- ZrO4Se [P2_1/m]: r2SCAN+D4 volume 14 Å³/atom
- Al3VB8 [P6/mmm]: r²SCAN volume 8 Å³/atom
- Pt2ZnCu5O8 [Immm]: r2SCAN+U volume 11 Å³/atom
- Nb7Ta8Ba2O32 [R3]: r²SCAN volume 13 Å³/atom
- Ru7Pd5As36 [P-3]: r²SCAN volume 20 Å³/atom
- SiB2S3 [R-3]: r²SCAN volume 20 Å³/atom
- IrPtTeSe3 [Pnma]: r²SCAN volume 23 Å³/atom
- CrYO4F [C2/m]: r²SCAN volume 15 Å³/atom
- IrWB4 [P-6m2]: r²SCAN volume 9 Å³/atom
- Mn7Co3O11 [P2_1]: r2SCAN+U volume 12 Å³/atom
- CaNb2O6 [Pbcn]: r²SCAN volume 13 Å³/atom; vs experimental value: volume = 12.41 Å³/atom (diffraction)
- GaScMnS4 [Pnma]: r²SCAN volume 21 Å³/atom
- FeF4 [C2/c]: r2SCAN+U volume 12 Å³/atom
- K3C4S [R-3m]: r2SCAN+rVV10 volume 24 Å³/atom
- ordered Na0.25Li2.75P [Pm-3m]: r2SCAN+rVV10 volume 13 Å³/atom
- Zn2HgAg2 [P4/mbm]: r2SCAN+rVV10 volume 17 Å³/atom
- Mg3BaGeN4 [Cm]: r²SCAN volume 14 Å³/atom
- PdK2PoSe [Imm2]: vdW-DF-cx volume 30 Å³/atom
- Al32O47 [C2]: r²SCAN volume 9 Å³/atom
- TcZnO3 [Pca2_1]: r²SCAN volume 10 Å³/atom
- Zn2YPr2Ca [P2_1/m]: r²SCAN volume 28 Å³/atom
- YBa2Sb3Te8 [P2_1/m]: r2SCAN+rVV10 volume 35 Å³/atom
- VO2F [Pmna]: r²SCAN volume 14 Å³/atom
- GaPd2NiTe2 [P6_3/mmc]: r²SCAN volume 20 Å³/atom
- BaTe2 [I4/mmm]: GGA-PBEsol volume 38 Å³/atom
- Al3Ga2YLa2O12 [I4_1/acd]: r²SCAN volume 12 Å³/atom
- La4Se4I [I4/m]: r²SCAN volume 33 Å³/atom
- Al6Ga2Sc3Ge [C2/m]: r²SCAN volume 17 Å³/atom
- zinc-blende BAs: r²SCAN volume 14 Å³/atom; vs experimental value: volume = 13.63 Å³/atom (diffraction)
- VBa3KSb4 [P-43n]: r²SCAN volume 40 Å³/atom
- Ga30CdP30S [R3]: r2SCANh volume 20 Å³/atom
- LuB3O6 [Ibam]: r²SCAN volume 10 Å³/atom